r2SCAN meta-GGA gives ZrRu4Ga3 (space group R-3m, No. 166) a volume per atom of 14.4 A^3/atom.

Experimentally, (NH4)4P2O7 (C2/c) has a volume of 8.68 Å³/atom (diffraction). r2SCAN+rVV10 predicts that (NH4)4P2O7 (space group C2/c, No. 15) has a volume per atom of 8.6 A^3/atom.

r2SCAN+rVV10 predicts that ordered Rb0.5Na0.5CdBr3 (space group R3, No. 146) has a volume per atom of 30.6 A^3/atom.

r2SCAN meta-GGA predicts that NdFe2Ge2 (space group I4/mmm, No. 139) has a volume per atom of 17.6 A^3/atom.

r2SCAN meta-GGA predicts that Mg2Co (space group I4/mcm, No. 140) has a volume per atom of 17.2 A^3/atom.

r2SCAN+rVV10 predicts that Rb2PaPu2S6 (space group C2/m, No. 12) has a volume per atom of 30.7 A^3/atom.

r2SCAN meta-GGA predicts that Sr2Au (space group Cmc21, No. 36) has a volume per atom of 37.5 A^3/atom.

r2SCAN+rVV10 predicts that KY2AgSe4 (space group Cmcm, No. 63) has a volume per atom of 26.3 A^3/atom.

r2SCAN meta-GGA gives Y6Rh2Bi (space group Immm) a volume per atom of 27.0 A^3/atom.

r2SCAN meta-GGA predicts that Sc7Zr3 (space group C2/m, No. 12) has a volume per atom of 24.2 A^3/atom.

r2SCAN meta-GGA gives Sc2GaGe (space group P21/m, No. 11) a volume per atom of 19.4 A^3/atom.

r2SCAN+rVV10 predicts that C16H12N2O5Zn (space group P21, No. 4) has a volume per atom of 9.7 A^3/atom.

r2SCAN meta-GGA gives Sr2Pt8Ge (space group Amm2, No. 38) a volume per atom of 19.1 A^3/atom.

r2SCAN meta-GGA predicts that Heusler ScPd2In (space group Fm-3m, No. 225) has a volume per atom of 17.4 A^3/atom.

r2SCAN meta-GGA predicts that Fe2Pt (space group Fd-3m, No. 227) has a volume per atom of 13.0 A^3/atom.

r2SCAN meta-GGA gives Ti2PdZn8 (space group C2/m, No. 12) a volume per atom of 14.5 A^3/atom.

r2SCAN meta-GGA predicts that InTa2S4 (space group Imm2, No. 44) has a volume per atom of 22.2 A^3/atom.

r2SCAN meta-GGA predicts that Nb2NiRuSn2 (space group I-42d, No. 122) has a volume per atom of 18.7 A^3/atom.

r2SCAN meta-GGA gives Y2IrPtSi4 (space group Amm2, No. 38) a volume per atom of 18.0 A^3/atom.

r2SCAN meta-GGA predicts that BaCa2PtO5 (space group Immm, No. 71) has a volume per atom of 14.1 A^3/atom.

r2SCAN meta-GGA predicts that B2 ScAl has a volume per atom of 19.1 A^3/atom.

r2SCAN meta-GGA gives Hf2GaGe3 (space group Amm2) a volume per atom of 17.6 A^3/atom.

r2SCAN meta-GGA gives Cu3Pd4O12 (space group Im-3, No. 204) a volume per atom of 10.6 A^3/atom.

r2SCAN meta-GGA gives ordered ScHf0.5Zr2Ti0.5 (space group P4/mmm, No. 123) a volume per atom of 22.7 A^3/atom.

Experiment gives BaAg2S2 (P-3m1) a volume of 23.97 Å³/atom (diffraction). r2SCAN meta-GGA gives BaAg2S2 (space group I4/mmm) a volume per atom of 22.8 A^3/atom.

r2SCAN meta-GGA gives LaPtIn2 (space group Cmcm, No. 63) a volume per atom of 23.8 A^3/atom.

r2SCAN+rVV10 predicts that Cs3As2Br6Cl3 (space group P-3m1, No. 164) has a volume per atom of 31.9 A^3/atom.

r2SCAN meta-GGA gives Cs2Bi2Ga2O7 (space group P-3m1) a volume per atom of 21.0 A^3/atom.

r2SCAN+rVV10 predicts that NiCo5Te12 (space group C2/m) has a volume per atom of 23.1 A^3/atom.

Experiment gives K2H7P3O9 (P-1) a volume of 12.63 Å³/atom (diffraction). r2SCAN meta-GGA predicts that K2H7P3O9 (space group P-1) has a volume per atom of 12.5 A^3/atom.

As measured, C8H6FNO (P21) has a volume of 10.16 Å³/atom (180 K, diffraction). r2SCAN+rVV10 gives C8H6FNO (space group P21) a volume per atom of 9.6 A^3/atom.

r2SCAN+rVV10 predicts that AlSnSe2 (space group I4/mcm) has a volume per atom of 26.1 A^3/atom.